DFT results

With SevenNet-l3i5 (machine-learned potential), we obtain for Cs2LiScCl6 (Fm-3m) a volume of 28.2 Å³/atom. In the lab, Cs2LiScCl6 (R-3m) shows a volume of 27.66 Å³/atom (diffraction).

Calculations on Cd5PbSe4Te2 (P3m1) with PET-OMat-S (machine-learned potential) yield a formation energy of -0.52 eV/atom.

Calculations on Ge3PbSe6 (Pm) (shear strain of +4.5% between the [100] and [010] directions) with r2SCAN+rVV10 yield a density of states within about 0.2 eV of the Fermi level of 0.310 states/eV per atom and a shear stress of 1.057 GPa.

Calculations on Al3Ti4V (I4/mmm) (constrained to the Ti4VGa3 lattice) with HSE06 yield a calculated band gap of 0.00 eV.